Computed values

1. WMo3Te8 in Pmm2, +2% uniaxial strain along [001]: LAK calculated E_gap 0.87 eV
2. GeY₂S₄ in #119, +0.75% uniaxial strain along [001]: PBE calculated E_gap 1.21 eV
3. Sb₂SeTe₂ in #12: TPSS (remark: doubtful: so small a gap may close between the k-points) calculated E_gap 0.09 eV; vs measured: Sb2SeTe2 (alloy, R-3m): band gap = 0.42 eV (98 K, FTIR)
4. PbMgSeTe in #156: r2SCAN+rVV10 calculated E_gap 0.98 eV
5. YRu₂P₂ in #139, +1% uniaxial strain along [001]: PBE calculated E_gap 0.00 eV
6. PbSeO₃, sheet, +1.5% biaxial strain in its plane: PBEsol calculated E_gap 3.66 eV
7. Li₂ThN₂ in #147, at 6 GPa: AM05 calculated E_gap 2.08 eV
8. CsLaO₂ in #194: PBE calculated E_gap 2.92 eV
9. CrTi4NbN6 in P-3m1: HSEsol calculated E_gap 0.00 eV
10. Zr₂Ge₂SeO in #99: PBE calculated E_gap 0.00 eV
11. antiperovskite Ca3PbO in Pm-3m: HSEsol calculated E_gap 0.32 eV
12. Zr₂TiSnS₈ in #12, +2.4% biaxial strain in the (100) plane, other dimensions held: LDA calculated E_gap 0.00 eV
13. AlBN₂ in #160: HSEsol+SOC calculated E_gap 4.37 eV
14. orthorhombic SiS₂: PBE+D3 calculated E_gap 2.61 eV
15. NbMoN2 in P-3m1, -3% uniaxial strain along [0001]: TPSS calculated E_gap 0.00 eV
16. ordered Mg₀.₅Zn₀.₅O in #12: r2SCAN+D3(BJ)-ATM calculated E_gap 2.79 eV; vs measured: Mg0.5Zn0.5O (alloy, P63mc): band gap = 4.5 eV (film)